First-principles data

crystal  symmetry  case  method  remark  result  experiment
magnesium silicon nitride  No. 156  -  DFT (r2SCAN)  without LO-TO splitting  highest-frequency Γ mode without LO–TO splitting 1061 cm⁻¹  MgSiN2 (wurtzite-derived orthorhombic, Pna21): highest zone-centre phonon 1026 cm⁻¹ (powder, Raman)
phosphorus  -  ultrathin sheet, under an in-plane biaxial strain of +0.8%  SevenNet-l3i5 (machine-learned potential)  without LO-TO splitting  highest-frequency Γ mode without LO–TO splitting 427 cm⁻¹  -
ScCu₂InO₄  No. 164  uniaxial [11̄00] strain of -2%  DFT (PBE)  -  electron effective mass 0.48 m₀  -
Ge3Si3N8  Pm  -1.5% biaxial strain in the (001) plane  SCAN  doubtful  directionally averaged hole effective mass (harmonic mean) 8.525 m₀  -
AlB₇As₈  No. 187  -  rev-vdW-DF2  -  electron effective mass 0.38 m₀  -
CSi₇  No. 156  at 1.5 gigapascals  DFT-LDA  -  DOS near EF (about ±0.2 eV) 0.103 states/eV per atom  -
cubic hafnium oxide  No. 225  -  DFT-LDA  doubtful: it includes the strain energy of another functional's geometry  ΔEf -3.93 eV atom⁻¹  HfO2 (monoclinic, P21/c): formation enthalpy -1144.7 kJ/mol (298 K)
SrTiO3  P4mm  -  DFT-LDA  -  calculated electronic band gap 1.86 eV  SrTiO3 (Pm-3m): band gap 3.22 eV
ordered Cd₀.₂₅Zn₀.₇₅Se₀.₂₅Te₀.₇₅  No. 156  at 4.5 gigapascals  DFT (r2SCAN)  -  calculated electronic band gap 0.77 eV  -
Co₇Pd₃  No. 156  uniaxial [11̄00] strain of -0.5%  PET-OMat-S (machine-learned potential)  -  mean atomic volume 12.4 A^3/atom  -
C11b Cr₂Al  -  uniaxial [110] strain of +2%  DFT (PBEsol)  -  mean atomic volume 12.4 A^3/atom  -
Ba2CoP3  P21/c  -  DFT (PBE)  -  mean atomic volume 24.3 A^3/atom  -